When a sheet of AgCuF4 (P21/c) (1 layer) is calculated with PBE+D3, the conduction band minimum below the vacuum level is 7.40 eV. We ran PBEsol on the (010) surface plane of Ga3P2As (Imm2) (17.5 Å film) and found that its conduction band minimum below the vacuum level is 4.30 eV. We ran PBE on the (11-20) surface plane of Al3As2Sb (P3m1) (10.3 Å film) and found that its conduction band minimum below the vacuum level is 4.41 eV. When the (100) surface of Ta2O5 (Cmmm) (3.9 Å film) is calculated with PBEsol, the conduction band minimum below the vacuum level is 3.92 eV. Experimentally, Ta2O5 (phase not stated) has an electron affinity of 3.2 eV. When a (110) film of zirconium(IV) silicate (ZrSiO4) (about 9 Å thick, with Se for the outermost O) is calculated with PBEsol, the conduction band minimum below the vacuum level is 4.14 eV. When the (110) surface of zinc-blende InP (F-43m) (4.2 Å film) is calculated with HSE06@PBE, the conduction band minimum below the vacuum level is 3.36 eV. Measurements on it find an electron affinity of 4.38 eV (single crystal, (110) face, photoelectric threshold minus gap). When the (11-20) surface of Cd2SeTe (P3m1) (8.9 Å film) is calculated with LDA, the conduction band minimum below the vacuum level is 4.09 eV. When the (100) surface plane of BAl2P2As (Imm2) (3.7 Å film) is calculated with PBEsol, the conduction band minimum below the vacuum level is 3.95 eV. We ran PBE on a sheet of Bi2InSbTe6 (remark: doubtful) and found that its conduction band minimum below the vacuum level is 4.87 eV. When the (11-20) surface of GaBP2 (R3m) (7.1 Å film) is calculated with HSE06@PBE, the conduction band minimum below the vacuum level is 4.27 eV. When a sheet of ordered WS1.5Se0.5 (P2/m) (2 layers) is calculated with PBE0@PBE, the conduction band minimum below the vacuum level is 3.01 eV. We ran HSE06 on the (110) surface plane of β-mercury(II) sulfide (16.7 Å film) and found that its conduction band minimum below the vacuum level is 5.04 eV. When the (010) surface plane of YSc5N6 (Cmmm) (13.6 Å film) is calculated with r2SCAN, the conduction band minimum below the vacuum level is 3.53 eV. We ran r2SCAN on a (001) film of silicon(IV) oxide (SiO2) (about 9 Å thick, with Se for the outermost O) and found that its conduction band minimum below the vacuum level is 4.00 eV. When the (110) surface plane of antifluorite disodium telluride (10.2 Å film) is calculated with PBEsol, the conduction band minimum below the vacuum level is 2.58 eV. When the (110) surface of rock-salt NaF (Fm-3m) (11.3 Å film) is calculated with r2SCAN, the conduction band minimum below the vacuum level is 0.75 eV. When a sheet of boron nitride (BN) (P-6m2) (4 layers) is calculated with rev-vdW-DF2 (remark: doubtful), the conduction band minimum below the vacuum level is 1.74 eV. When BN (cubic, F-43m) is measured, the electron affinity is -0.3 eV. When the (110) surface of chalcopyrite MgSiN2 (I-42d) (9.8 Å film) is calculated with PBE0@PBE, the conduction band minimum below the vacuum level is 1.97 eV. We ran vdW-DF-cx on the (11-20) surface of InGa2As3 (P3m1) (4.2 Å film) and found that its conduction band minimum below the vacuum level is 3.58 eV. We ran PBE on the (100) surface plane of ordered MgS0.6Te0.4 (I-4m2) (8.6 Å film) and found that its conduction band minimum below the vacuum level is 3.29 eV. When the (110) surface plane of sphalerite (zinc monosulfide) (9.6 Å film) is calculated with PBE, the conduction band minimum below the vacuum level is 3.72 eV. When it is measured, the electron affinity is 3.8 eV ((110) face, photoemission ionisation energy minus band gap). We ran rev-vdW-DF2 on a sheet of ZrTi2SnS8 (P2) (2 layers) (remark: doubtful: the cells may differ in a second way, such as a distortion that only some of them made, so their differences needn't come from the stated change) and found that its conduction band minimum below the vacuum level is 6.18 eV. When a sheet of 4H-stannic sulfide (3 layers) is calculated with LDA (remark: doubtful), the conduction band minimum below the vacuum level is 5.64 eV. As measured, SnS2 (P-3m1) has an electron affinity of 4.16 eV (single crystal, 300 K, slight surface contamination, possible band bending, XPS and IPES). When the (100) surface plane of Tl2CdGeTe4 (I-42m) (12.5 Å film) is calculated with r2SCAN, the conduction band minimum below the vacuum level is 4.45 eV. When the (010) surface plane of disilicon dinitride oxide (Si2N2O) (Cmc21) (5.5 Å film) is calculated with PBEsol, the conduction band minimum below the vacuum level is 3.77 eV. When a sheet of GaSe (C2/m) (1 layer) is calculated with LDA, the conduction band minimum below the vacuum level is 3.83 eV. When GaSe (phase not stated) is measured, the electron affinity is 3.35 eV. We ran PBE on the (100) surface of HfO2 (P42/nmc) (7.1 Å film) and found that its conduction band minimum below the vacuum level is 1.97 eV. In the lab, HfO2 (phase not stated) shows an electron affinity of 2.5 eV. We ran PBE on the (11-20) surface plane of CdHgAsI (R3m) (9.2 Å film) and found that its conduction band minimum below the vacuum level is 4.13 eV. We ran PBE on the (11-20) surface of ferroelectric LiTaO3 (R3c) (7.8 Å film) and found that its conduction band minimum below the vacuum level is 3.86 eV. When the (100) surface plane of ordered ZnS0.6Se0.2Te0.2 (Imm2) (4.0 Å film) is calculated with PBE, the conduction band minimum below the vacuum level is 3.34 eV. We ran PBE on a sheet of Ge5SiP6 and found that its conduction band minimum below the vacuum level is 3.57 eV. When a sheet of BiInSe2Te (R3m) (2 layers) is calculated with HSE06 (remark: doubtful), the conduction band minimum below the vacuum level is 4.90 eV.